Computed values

In experiments on Pt3Ga (P4/mbm), the volume is 14.76 Å³/atom (diffraction). Within r2SCAN, L12 Pt₃Ga is found to have a cell volume per atom of 15 Å³ per atom.
In the lab, MgWO4 (P2/c) shows a volume of 10.98 Å³/atom (diffraction). Within LDA, wolframite-type MgWO4 (P2/c) is found to have a cell volume per atom of 11 Å³ per atom.
Within PET-OMat-S (machine-learned potential), tetragonal Ta₃W₂ (I4/mmm) is found to have a formation energy per atom of -0.1 eV atom⁻¹.
Within HSE06, SnGeO4 (Pmmm) (+4.5% uniaxial strain along [100], other dimensions held) is found to have a mean nearest-neighbour distance of 1.970 Å, a shortest Sn–neighbor distance in the first coordination shell of 1.995 Å and a maximum distance from Sn to its first-shell neighbors of 2.079 Å.
tetragonal ScZrGa (I4mm) was studied in PET-OMat-S (machine-learned potential), where its lowest zone-centre optic mode frequency (negative when imaginary) equals 143.2 cm-1.
Within PBEsol, tetragonal Ti₄O₅ (I4/m) (remark: without LO-TO splitting) is found to have a highest Γ-point phonon frequency of 616 cm-1.
In experiments on VNi2 (Immm), a = 2.559, b = 3.549, c = 7.641 Å (diffraction, on the paper's own axes). Pt2Mo-type VNi₂ (biaxially strained by -1.6% in the (010) plane) was studied in r2SCAN, where its length of lattice vector a equals 2.463 Å, its unit-cell edge length b equals 3.608 Å, its lattice parameter c equals 7.416 Å, its theoretical density equals 8.485 g/cm^3, its mean nearest-neighbour distance equals 2.454 Å and its shortest Ni–neighbor distance in the first coordination shell equals 2.454 Å.
trigonal SrCaNI (P3̄m1) (biaxially strained by -1.5% in the (0001) plane) was studied in AM05, where its cell volume per atom equals 24 Å³ per atom.
rhombohedral ordered In₀.₅Ga₀.₅Sb₀.₂₅As₀.₇₅ (R3m) was studied in r2SCAN+D4, where its formation energy per atom equals -0.3 eV atom⁻¹.
Within PET-OMat-S (machine-learned potential), monoclinic Ag₂CuSiSSe₃ (Cm) (in the Ag₂CdSiSSe₃ lattice) (remark: without LO-TO splitting) is found to have a highest Γ-point phonon frequency of 401 cm-1.
cubic AgTeF₆ (Fm3̄m) (biaxially strained by +0.8% in the (111) plane) was studied in r2SCAN, where its lowest zone-centre optic mode frequency (negative when imaginary) equals 29.06 cm-1.
tetragonal Fe₃Al₂Si (P4/mmm) was studied in SevenNet-0 (machine-learned potential), where its lowest zone-centre optic mode frequency (negative when imaginary) equals 100.8 cm-1.